Computed values

La-Cu-Zn-Sn compound La2Cu3ZnSn4 (P-4m2)
functional: DFT-PBEsol
cell volume per atom: 21.2 A^3/atom

Y4AlS3 (yttrium aluminum sulfide) (I4/mmm)
functional: HSEsol
cell volume per atom: 21.9 A^3/atom

LaAuGe (P63/mmc)
functional: DFT-PBEsol
cell volume per atom: 23.1 A^3/atom
experiment: LaAuGe (P63mc): volume 23.45 Å³/atom (diffraction)

Zr8V (I4/mmm)
functional: DFT-HSE06
remark: not the ground state; doubtful
cell volume per atom: 22.0 A^3/atom

CsICl6 (R-3), -4.5% (0001) biaxial strain
functional: DFT-r2SCAN
cell volume per atom: 29.1 A^3/atom

Ru-Rh-In compound RuRh2In3 (I4/mmm), +1.5% (001) biaxial strain
functional: PET-MAD-S 1.6 (machine-learned potential)
cell volume per atom: 16.8 A^3/atom

MnCo5Sb (P4/mmm)
functional: MACE-MPA-0 (machine-learned potential)
cell volume per atom: 13.0 A^3/atom

CuSn3O4 (copper tin oxide) (P4mm), -1% (001) biaxial strain
functional: rev-vdW-DF2
cell volume per atom: 16.5 A^3/atom

PbHgZnSe3 (lead mercury zinc selenide) (P3m1)
functional: DFT-r2SCAN
cell volume per atom: 30.0 A^3/atom

CaCoRuGe2 (calcium cobalt ruthenium germanide) (C2)
functional: SevenNet-0 (machine-learned potential)
cell volume per atom: 17.6 A^3/atom

Y-Ni-Zn compound Y2NiZn (P4/mmm)
functional: SevenNet-l3i5 (machine-learned potential)
cell volume per atom: 21.2 A^3/atom

Ta-W-Al compound TaW6Al (R-3m)
functional: r2SCAN+SOC
cell volume per atom: 16.0 A^3/atom

BaVAsO6 (P312)
functional: DFT-PBEsol
cell volume per atom: 13.8 A^3/atom

ordered In0.25Al0.75As0.75P0.25 (Amm2)
functional: PET-OMAD-S (machine-learned potential)
cell volume per atom: 23.5 A^3/atom

TiCoSi (titanium cobalt silicide) (P-62m), -1.5% (10-10) biaxial strain
functional: MACE-MPA-0 (machine-learned potential)
cell volume per atom: 12.8 A^3/atom

ZrPd (P4/nmm)
functional: DFT-HSE06
cell volume per atom: 18.7 A^3/atom

HfNi6Sb (hafnium nickel antimonide) (P4/mmm)
functional: N12
cell volume per atom: 12.4 A^3/atom

MnRuSi (Cm)
functional: DFT-r2SCAN
remark: doubtful
cell volume per atom: 12.1 A^3/atom

Cs2SeCl2Br4 (I4/mmm)
functional: DFT-HSE06
cell volume per atom: 35.7 A^3/atom

InB3NP3 (Pm), at 12 GPa
functional: SOGGA
cell volume per atom: 11.2 A^3/atom

CrPd3 (I4/mmm), at 10 GPa
functional: PET-OMat-S (machine-learned potential)
cell volume per atom: 14.0 A^3/atom

AgCu2PSe4 (I-42m)
functional: WC
cell volume per atom: 21.4 A^3/atom

γ-titanium aluminide (P4/mmm)
functional: DFT (LDA)
cell volume per atom: 15.3 A^3/atom

In2CrO6 (indium chromium oxide) (I-42m)
functional: MACE-MPA-0 (machine-learned potential)
cell volume per atom: 12.9 A^3/atom

HRhS2 (Pmn2_1), -0.8% (010) biaxial strain
functional: rev-vdW-DF2
cell volume per atom: 15.8 A^3/atom

Cu2AlBSe4 (I-4)
functional: DFT-HSE06
cell volume per atom: 19.4 A^3/atom

CuTi2Sb3 (copper titanium antimonide) (P-4m2)
functional: DFT-PBEsol
cell volume per atom: 19.2 A^3/atom
experiment: volume 22.18 Å³/atom (diffraction)

zincblende lead(II) telluride
functional: DFT-PBEsol
cell volume per atom: 46.5 A^3/atom
experiment: PbTe (Fm-3m): volume 33.60 Å³/atom (diffraction)

CsY5S8 (cesium yttrium sulfide) (C2/m), -1.2% (001) biaxial strain
functional: DFT-r2SCAN
cell volume per atom: 27.1 A^3/atom

Ca2MgSe3 (calcium magnesium selenide) (Immm)
functional: SCAN+rVV10
cell volume per atom: 24.1 A^3/atom

KInPo (P2_1/m)
functional: DFT-PBEsol
cell volume per atom: 38.3 A^3/atom

Ti-Ta-Al compound Ti2TaAl (P4/mmm)
functional: mBEEF
cell volume per atom: 16.5 A^3/atom